First-principles data

formula	symmetry	system	functional	remark	result	experimental value
ZnCdSn2O6	R3	-	mTASK	-	CBM effective mass 0.23 m₀	-
ZrNi4Ag	F-43m	neutral Ag-on-Ni antisite, 24-atom cell	HSE12	-	electronic DOS in a window of about ±0.4 eV centered on the Fermi energy 0.351 states/eV per atom	-
K₂HfPoO₆	Fm3̄m	-	DD-r2SCANH	doubtful	calculated largest spacing between adjacent energy levels near the Fermi level 2.901 eV	-
NbFeCo₄	F4̄3m	neutral V_Nb, 24-atom supercell	r2SCAN	-	electronic DOS in a window of about ±0.4 eV centered on the Fermi energy 1.000 states/eV per atom; DOS spin polarization near E_F -54.46 %; total spin moment m_s of the cell 36.79 Bohr magnetons; maximum site-projected spin moment 3.103 Bohr magnetons	-
Rb2NiBr5	I4mm	(100) surface, 7.4 Å film	PBEsol+DMFT	-	calculated VBM–CBM gap 0.4 eV	-
Pb₂Sb₂O₄ICl	Amm2	-	AM05	-	CBM effective mass 0.36 m₀	-
Sc₄Co₂Au	-	(0001)-oriented slab, thickness ≈ 14 Å, indices referred to the ordered cell, Zr substituted for the outermost Sc	WC	-	calculated VBM–CBM gap 0.0 eV	-
LaRh₆Si₄	P6̄m2	Ga_Si (8-fold site), 1/12 substitution	HSE06	-	ΔE_sub 0.7 eV	-
LuOBr	-	two-dimensional crystal	HSE06	-	calculated largest spacing between adjacent energy levels near the Fermi level 5.111 eV; calculated energy of the lowest unoccupied state relative to the highest occupied state 5.111 eV	-
(100)-oriented ThCl₄ surface	I4₁/a	slab thickness = 6.4 Å	HSE06	doubtful: the cells may differ in a second way, such as a distortion that only some of them made, so their differences needn't come from the stated change	extent of the slab's atomic coordinates along the surface normal 5.787 Å	-
AgAuPdSn	F-43m	(110) surface, 13.8 Å film	PBEsol	-	work function Φ 4.6 eV	-
K₂SrSnBr₆	R3	neutral V_Br (site 2 of 2), 30-atom supercell	HLE17	doubtful: the moment doesn't fit the electron count, so bands are partly filled on this k-mesh	total spin moment m_s of the cell 1.123 Bohr magnetons; maximum site-projected spin moment 0.371 Bohr magnetons	-
Cs₃RbIr₂Cl₂Br₁₀	Pmm2	-	LDA	doubtful: the smearing may have much effect on the result	DOS spin polarization near E_F -5.06 %; maximum site-projected spin moment 0.164 Bohr magnetons	-
Sc₆S₅	C2/m	-	PET-OMAD-S (machine-learned potential)	-	atomic volume 18 Å^3/atom	-
Cu2CdSnTe4	I-42m	Mn substituting for Cu, 25% Mn	r2SCAN	-	lattice parameter along the a axis 6.325 Å; lattice constant c 12.57 Å; average distance from the dopant site to its 4 nearest neighbors 2.720 Å; volumetric strain based on volume per atom 3.895 %	-
Sr2AgCu3As4	P-4m2	-	r2SCAN	-	lattice parameter along the a axis 4.352 Å; lattice constant c 10.27 Å	-
TaNbW₂Se₈	P3m1	vanadium substitutional on W (site 2 of 2), 1/8 substitution	r2SCAN+rVV10	doubtful: the cells may differ in a second way, such as a distortion that only some of them made, so their differences needn't come from the stated change	electronic DOS in a window of about ±0.4 eV centered on the Fermi energy 0.433 states/eV per atom	-
SrPd₂GeP	I4mm	-	rev-vdW-DF2	-	electronic DOS in a window of about ±0.4 eV centered on the Fermi energy 0.494 states/eV per atom	-
(101̄0)-oriented wurtzite CdTe surface	P6₃mc	slab thickness = 7.9 Å	PBE0@PBE	-	calculated VBM–CBM gap 2.8 eV	CdTe (P63mc): band gap = 1.47 eV (film, UV-Vis absorption)
Ta₂Pd	Fmmm	-	MACE-MPA-0 (machine-learned potential)	-	shear modulus (VRH average) 57.12 GPa; Young's modulus (Voigt–Reuss–Hill average) 155.9 GPa; Poisson's ratio (Voigt–Reuss–Hill average) 0.365; polycrystalline P-wave velocity 4.211 km s⁻¹; polycrystalline transverse sound velocity 1.943 km s⁻¹; Debye temperature Θ_D from the average sound velocity 252.8 K	-
Co3Pt2NiSi3	P3m1	-	r2SCAN-L	-	electronic DOS in a window of about ±0.4 eV centered on the Fermi energy 0.666 states/eV per atom	-
CeRhIn5	P4/mmm	Au substituting for Rh, 1 in 4	vdW-DF2	-	electronic DOS in a window of about ±0.4 eV centered on the Fermi energy 1.002 states/eV per atom; DOS spin polarization near E_F 39.12 %; total spin moment m_s of the cell 3.616 Bohr magnetons; maximum site-projected spin moment 0.758 Bohr magnetons	-
Rb3Li2I5	Immm	(010) surface, 6.1 Å film	HSE06	-	calculated minimum direct band gap 4.470 eV	-
ZrTe₂	C2/m	-	N12	-	electronic DOS in a window of about ±0.4 eV centered on the Fermi energy 0.333 states/eV per atom	-
In₂PSb	-	(110)-oriented slab, approximately 9 Å thick	HSE06	-	calculated VBM–CBM gap 1.6 eV	-
(100)-oriented Lu₂Au₂Sn surface	P4₂/mnm	slab thickness = 11.6 Å	HSE06	-	calculated VBM–CBM gap 0.0 eV	-
(112̄0)-oriented MgIr₂Zn₆ surface	R3̄m	slab thickness = 14.6 Å	r2SCAN	-	surface energy per unit area 1.2 J/m²	-
(110)-oriented CoNi₃ surface	P4/mmm	slab thickness = 3.5 Å	optPBE-vdW	-	work function Φ 5.1 eV	-
Ac2S2Te	P-3m1	-	HSE06	-	formation energy per atom -2.3 eV atom⁻¹	-
SrZnOTe	P6₃mc	-	PBEsol	-	minimum optical phonon frequency ω_min at the Γ point (imaginary modes negative) 41.34 cm⁻¹; average electronic part of the relative permittivity 6.245; long-wavelength refractive index n_∞ averaged over polarisation directions 2.499	-
Ag2SiSeTe2	Cm	Sn substituting for Si, 1 in 6	HSE06	-	calculated largest spacing between adjacent energy levels near the Fermi level 0.913 eV; calculated energy of the lowest unoccupied state relative to the highest occupied state 0.913 eV	-
MgY2AlN	P4/mmm	C substituting for N, 1 in 8	r2SCAN	-	ΔE_sub 2.7 eV	-